Simulation summary

crystal	space group	observed	theory	atomic volume [Å³/atom]
PdNi₃Si₄	Amm2	-	r²SCAN	12.1
B2 RuAl	Pm-3m	volume = 13.39 Å³/atom (diffraction)	vdW-DF-cx	13.3